First-principles data

Compound	Symmetry	Case	Method	Result	expt.
AgSn₂SbTe₄	R-3m, rhombohedral	-	DFT (r2SCAN)	calculated bandgap 0.05 eV	-
RbNaCdTe₂	I-4m2, tetragonal	-	hybrid DFT (HSE06)	calculated direct gap E_g^dir 1.85 eV	-
Li₂SiN₂	Pna2₁, orthorhombic	-	DFT (r2SCAN)	net magnetization 0.00 Bohr magnetons per atom	-
CsCdP	P4/nmm, tetragonal	-	r2SCAN+rVV10	volume 29.1 Å³ per atom	-
LuZrH₃	R-3m, rhombohedral	-	DFT (r2SCAN)	crystal density 7.80 g/cc; E_hull (compound itself excluded from the hull) 64 meV per atom; E_coh per atom 3.99 eV atom⁻¹; electronic DOS g(E_F) 0.33 per eV per atom	-
BaTiOF4	Pbcm	-	DFT (r2SCAN)	formation enthalpy -3.91 eV atom⁻¹	-
LiMg₂AlTe₄	Pc, monoclinic	-	hybrid DFT (HSE06)	volume 31.8 Å³ per atom	-
SrZrGeO5	C2/c	-	PBEsol, from the elastic constants	compressional wave speed in the polycrystal 5.73 km s⁻¹; transverse elastic wave velocity v_t of the polycrystalline material 3.01 km s⁻¹; elastic Debye temperature 399 K	-
ZrTiCr₂Ge₂	P-62m, hexagonal	double counting: fixed, kelvin: 600	PBEsol+DMFT at 600 K with a fixed double counting	proportion of states on the magnetic ions at the poorer edge of the DMFT band gap, defined as 0 if the gap is absent or set by a broad band 0.0 %	-
Pb2ZnTeO6	R-3	-	hybrid DFT (HSE06)	calculated direct gap E_g^dir 3.50 eV	-
FeVMoO₇	Cc, monoclinic	-	DFT-PBE	largest atomic magnetic moment 3.42 μB; saturation magnetization 0.00 T; magnetic energy difference ΔE = E_other − E_FM (lowest-energy other order) -29 meV per magnetic atom	FeVMoO7 (P-1): ordered moment = 4 μB (for Fe, at 4 K, by neutron diffraction)
LaTiGe3	P63/mmc	-	DFT (r2SCAN)	volume 20.4 Å³ per atom	-
LiPt2Zn	P4/mmm	-	DFT (r2SCAN)	net magnetization 0.00 Bohr magnetons per atom	-
PbSO4	I-42m	-	DFT (r2SCAN)	electronic dielectric permittivity ε_el (r2SCAN meta-GGA) 3.33	-
PtAu	R3m, rhombohedral	-	DFT (r2SCAN)	volume 16.4 Å³ per atom	-
Nb₄CoSi	P4/mcc, tetragonal	-	DFT (r2SCAN)	shear modulus 108.1 GPa; tensile modulus 275 GPa	-